formula; symmetry; system; functional; remark; theoretical band gap [eV]; observed
HfZrS2Se2; Cm; +1.5% axial strain in the [001] direction; PBE; -; 0.50; -
Rb5Cl4I; P4/mmm; -; HSE03; -; 4.65; -
BaCu2PBr; I4mm; ε_biax = +3% in the (001) plane; PBE; -; 0.39; -
W2MoO9; Cmmm; ε_biax = +3.6% in the (001) plane; PBEsol; -; 0.20; -
Sr2HfZrO6; P4/mmm; at 6 GPa; HSE06@PBE; -; 5.45; -
InGaAlSb3; P3m1; -; PBE+SOC; doubtful: so small a gap may close between the k-points; 0.02; -
Li3Ti2Ir3B; R3m; lattice parameters set to Li3Zr2Ir3B values; LDA; -; 0.00; -
Ge3Si5; Cmm2; 4 GPa; LDA; -; 0.29; -
orthorhombic perovskite ScAlO3; -; ε_biax = +2.4% in the (001) plane; B3LYP; -; 6.72; -
ScRuGa2; Fm-3m; -; r2SCAN; -; 0.00; -
ScAl5N6; P3m1; -; PBEsol; -; 2.99; -
MoSeTe; -; sheet, +1.2% biaxial strain in its plane; PBEsol; -; 1.17; -
Hg2GeSe4; I-4; ε_biax = +1.5% in the (100) plane; HSE06@PBE; -; 1.14; unstrained Hg2GeSe4 (low-temperature tetragonal, I-4): band gap = 1.17 eV
Si2CGe; P-6m2; -; HSE06; -; 0.00; -
Ti3AlN; Pm-3m; at 6 GPa; TPSS; -; 0.00; -
YLuO3; P3m1; lattice parameters set to LaLuO3 values; HSE06; -; 5.39; -
tetragonal scheelite NaO4I; -; -; revPBE; -; 2.06; -
Ce2TiAlO6; P4/mmm; -; PBE; -; 0.00; -
MgZnO2; Pmmn; -1% biaxial strain in the (010) plane; HSE06@PBE; -; 4.42; Mg0.5Zn0.5O (alloy): band gap = 4.5 eV (film)
CsRbSnI6; F-43m; -; HSE06; -; 0.66; -
VNbO4; Cmmm; at 4 GPa; PBEsol; -; 0.00; -
ScPb2TaO6; Amm2; ε_biax = +1.2% in the (010) plane; r2SCAN; -; 3.33; -
Cu5NiSn2; Pmm2; +0.8% axial strain in the [010] direction; PBE; -; 0.00; -
AgCuAl2S4; I-4; -; PBE+SOC; -; 1.56; -
spinel CdAl2O4; -; +1.6% uniaxial deformation along [001], cell otherwise fixed; HSE06@PBE; -; 4.30; -
VTiSi2; Cmmm; -; PW91; -; 0.00; -
SnSi7; P-4m2; on the lattice of GeSi7; HSE06; doubtful: the step to a band edge, which was taken from another method's bands, may not hold here; 0.76; -
Sb2SeTe2; R3m; +1.6% biaxial strain in the (0001) plane; GW (G₀W₀@PBEsol); doubtful: the gap is so narrow that the bands may be crossed or inverted; 0.10; unstrained Sb2SeTe2 (alloy, R-3m): band gap = 0.24 eV (300 K, infrared transmission)
Ta2O5; Pmmn; ε_biax = -0.5% in the (001) plane; PBEsol; -; 2.24; unstrained Ta2O5 (phase not stated): band gap = 3.9 eV
zinc blende ZnO; -; -; r2SCAN; -; 1.12; band gap = 3.27 eV (zinc blende)
CdHgZn2S4; P3m1; ε_biax = +2.4% in the (0001) plane; GW (G₀W₀@PBE); -; 1.42; -
InGaAlN3; Cm; -; HSE06@PBE; -; 2.35; -